* F2Ni4O8PV [P21/c, monoclinic]: r2SCAN+U (remark: the magnetic order is undecided) maximum atomic magnetic moment μ_max 1.75 μ_B, μ_0M_s 0.13 T, min(E_non-FM) − EFM -7 meV per magnetic atom
* double perovskite Ba2O6ScTa [Fm-3m, cubic]: HSE06 hybrid DFT calculated direct gap Eg^dir 4.68 eV, calculated band gap with SOC 4.61 eV; vs observed: band gap = 4.66 eV (powder, diffuse reflectance)
* CdMgSb4 [F222, orthorhombic]: r2SCAN+rVV10 D_calc 5.54 g/cc, E_coh 2.52 eV per atom
* TlAlTiSiO6 [I41/a]: r2SCAN+U volume per atom 16.1 Å3/atom